Calculations on Tl2MgSnTe4 (I-42m) (temperature: 300) with Boltzmann equation in PET-MAD, on a structure that the potential relaxed and DFT didn't yield a MLIP-BTE average phonon linewidth normalized by frequency at 300 K of 16.32 %.
With r²SCAN, we obtain for Ga2Fe3Si3 (P-1, #2) a density of 6.67 g/cm³, a decomposition energy ΔE_d (compound minus competing phases) of 68 meV/atom and a cohesive energy of 4.36 eV/atom.
In the lab, LaBN2 (P-1) shows a volume of 12.64 Å³/atom (diffraction). Calculations on LaBN2 (Cmc2_1, #36) with r2SCAN+rVV10 yield a volume of 13.3 Å^3/atom.
With r²SCAN, we obtain for ReV4Si3 (I4/mcm, #140) a B_0 of 224 GPa.
With r²SCAN, we obtain for BaPbHf2(BO3)4 (R32) a formation energy from the elements of -2.97 eV/atom.
Calculations on ReAl2Si (P42/mnm) with r²SCAN yield a formation energy from the elements of -0.23 eV/atom.
Experiment gives AgInSe2 (I-42d) a band gap of 1.24 eV (chalcopyrite, direct). Calculations on tetragonal silver indium selenide with an optimally tuned hybrid with spin-orbit coupling yield a calculated bandgap of 1.15 eV.
Calculations on GaMgF3 (R3m, #160) with r2SCAN+rVV10 yield a volume of 12.7 Å^3/atom.
With a Pourbaix diagram (r2SCAN, with tabulated energies of ions and oxides), we obtain for BiTiWO6 (R3) (pH: 7) a ΔG_pbx (pH 7, 1.23 V) of 0.28 eV/atom, a fraction of atoms, not counting oxygen and hydrogen, that pass into solution or the gas phase at pH 7 and a potential of 1.23 V of 17 % and a volume of oxygen-bearing solid decomposition products relative to the original volume at 1.23 V and pH 7 of 0.8.
With r2SCAN+U, we obtain for CaBiFeTiO6 (R3) a net magnetic moment μ of 0.00 μB per atom.
Calculations on Ta5Sc3B18 (R32, #155) with r²SCAN yield a net magnetic moment μ of 0.00 μB per atom.
With HSE06+D3, we obtain for Mg2Li2S3 (Imm2, #44) a calculated smallest direct gap of 4.69 eV, a density of 2.00 g/cm³ and a decomposition energy ΔE_d (compound minus competing phases) of 112 meV/atom.